First-principles data

PBE+D3 gives a (10-10)-oriented slab of Bi2LaLi3 (around 12 Å in thickness) (remark: doubtful: the gap is so narrow that the bands may be crossed or inverted) a theoretical lowest direct band-gap energy E_dir of 0.162 eV.
r2SCAN predicts that 2H-SiGe(11-20) (H-capped slab of thickness 5.9 Å) has a γ (relative to bulk and molecular H2) of 0.237 J/m^2.
LDA gives monoclinic BSi14Sn15 in Cm, monoclinic a theoretical largest energy gap near the Fermi level of 0.377 eV and a theoretical occupied-unoccupied gap of 0.000 eV.
r2SCAN predicts that orthorhombic TaAgS3(110) in Cmcm, orthorhombic (13.2 Å thick layer) (remark: doubtful: it includes the strain energy of another functional's geometry) has a surface energy σ of 0.88 J/m^2.
PBEsol+D3(BJ) gives rhombohedral AlInCdO4(11-20) in R3m, rhombohedral (6.7 Å thick layer) a conduction band minimum below the vacuum level of 4.84 eV.
rVV10 gives a sheet of CoPd5I2 in I4/mmm (2 layers) a nearest-neighbor distance averaged over all atoms of 2.753 angstrom, a thickness between the outermost atoms of 17.81 angstrom and an average spacing between neighboring layers of 10.18 angstrom.
LDA predicts that rhombohedral AlInAsSb in R3m, rhombohedral has a theoretical occupied-unoccupied gap of 0.000 eV.
PBE predicts that AlIn3P2AsSb in Pmm2 has a volume of 27.8 Å3/atom.
PBEsol predicts that MgCu2SiSe4 in Pmn21 has a volume of 21.6 Å3/atom. Experimentally, it has a volume of 21.98 Å³/atom (293 K, diffraction).
r2SCAN gives rhombohedral GeBi2S2Te2(10-11) in R-3m, rhombohedral (10.6 Å thick layer) (remark: doubtful: the gap is so narrow that the bands may be crossed or inverted) a theoretical lowest direct band-gap energy E_dir of 0.255 eV.
r2SCAN predicts that a Sb atom occupying a Hg lattice site (site 4 of 4) in orthorhombic Hg4CdSe4Te in Imm2, orthorhombic (1/12 substitution) has a theoretical largest energy gap near the Fermi level of 0.427 eV and a theoretical occupied-unoccupied gap of 0.000 eV.
SevenNet-l3i5 (machine-learned potential) predicts that tetragonal TaVO4 in I-4m2, tetragonal has a modulus of rigidity (Hill average) of 46.07 GPa, a Young's modulus (Voigt–Reuss–Hill average) of 125.1 GPa, a C11 of 307.7 GPa, a C12 of 148.3 GPa, a C13 of 96.88 GPa and a C33 of 144.7 GPa.
rigid-ion Morse (force field) gives ilmenite-type magnesium metagermanate(11-20) in R-3, rhombohedral (5.0 Å thick layer) a surface energy σ of 1.82 J/m^2.
WC gives a Br atom occupying a S lattice site (site 2 of 2) in α-disodium disulfide (16.7% Br doping) (remark: doubtful) a total magnetic moment per cell of 0.200 μB and a maximum spin magnetic moment on a single atom of 0.113 μB.
PBEsol gives rhombohedral MoV2NbO6 in R3, rhombohedral (remark: doubtful) a ΔE_f of -2.21 eV/atom.
PET-OMAD-S (machine-learned potential) gives InGaAl2Se6 in R3 a modulus of rigidity (Hill average) of 27.94 GPa, a Young's modulus (Voigt–Reuss–Hill average) of 74.33 GPa, a maximum phonon frequency at Γ (simulation cell) of 297.0 cm^-1 and a ΔE_mix vs. R3c InAlSe3 and R3c GaAlSe3 of 2.625 meV atom⁻¹.
LAK gives a neutral Sn antisite on the Co site in cubic Sn13Co4La3 in Pm-3n, cubic (40 atoms per supercell, pure elements as reference) (remark: doubtful: it includes the strain energy of another functional's geometry) a ΔE_f of 3.52 eV.
LDA predicts that cubic GaSc3N4 in Pm-3m, cubic (remark: doubtful: it includes the strain energy of another functional's geometry) has a ΔE_f of -1.81 eV/atom.
PET-OMAD-S (machine-learned potential) gives tetragonal Y6GaB2Pb in P4/mmm, tetragonal a bulk modulus K of 62 GPa.
PBE gives Zn substituting for Ni in Ni2B in I4/mcm (1 in 16) an a-axis length of 5.003 angstrom, a cell length c of 4.277 angstrom, an average distance from the dopant site to its 15 nearest neighbors of 2.509 angstrom and an atomic volume change ΔΩ/Ω_0 of 1.414 %.
PBEsol predicts that a two-dimensional structure of gallium(II) telluride has an a-axis length of 4.053 angstrom and a thickness between the outermost atoms of 4.988 angstrom.
PBE+D3 gives orthorhombic Cd2ZnMgF8 in Immm, orthorhombic (remark: doubtful: it includes the strain energy of another functional's geometry) a ΔE_mix vs. Cmmm MgCdF4 and Cmmm ZnCdF4 of 0.225 meV atom⁻¹.
PBE+U predicts that a Cu atom occupying a Be lattice site in tetragonal ZnBeO2 in I-42d, tetragonal (1/8 substitution) has a total magnetic moment per cell of 1 μB and a maximum spin magnetic moment on a single atom of 0.552 μB.
WC predicts that an In atom occupying a Ge lattice site (next to 6 S) in trigonal GeSSe in P-3m1, trigonal (1/8 substitution) (remark: doubtful) has a DOS within ~0.4 eV of E_F of 0.289 states/eV per atom.